First-principles data

We ran PBE+U on NaPbFe2F9 (No. 15) and found that its highest spin magnetic moment among all atomic sites is 4.420 Bohr magnetons.
When tetragonal lead(II) titanate (No. 99) is calculated with B3LYP, the calculated lowest direct bandgap is 3.857 eV.
We ran PBEsol on ScAl3O6 (No. 146) (under biaxial strain of -1.5% in the (0001) plane) and found that its cell parameter a is 4.847 angstrom, its unit-cell edge length c is 13.36 angstrom, its ρ_calc is 4.068 g/cc, its mean distance to the closest neighbouring atom is 1.872 angstrom, its minimum distance from O to its nearest neighbors is 1.846 angstrom and its maximum first-shell O–neighbour separation r_max is 2.189 angstrom.
When In2NSb (P-4m2) is calculated with RPBE (remark: doubtful: it includes the strain energy of another functional's geometry), the ΔHf is 0.34 eV/atom.
Experimentally, ZnS (F-43m) at ambient pressure has a volume of 20.51 Å³/atom (diffraction). When zinc-blende ZnS (No. 216) (at 4 GPa) is calculated with PBEsol, the atomic volume is 18.7 Å3/atom.
We ran rev-vdW-DF2 on GaB5N3P3 (No. 187) (at 2 GPa) and found that its calculated band gap Eg is 0.55 eV.
When Fe5Co4Pt2Ni3 (No. 99) (+3% uniaxial deformation along [001]) is calculated with SevenNet-l3i5 (machine-learned potential) (remark: doubtful: it relaxed to a cell whose proportions differ from the given one's by over 8%), the elastic strain energy is 2.965 meV per atom and the uniaxial stress σ (positive in tension) is 1.361 GPa.
We ran MACE-MPA-0 (machine-learned potential) on β-Ge3N4 (P63/m) (-0.8% uniaxial strain along [0001]) and found that its atomic volume is 12.6 Å3/atom.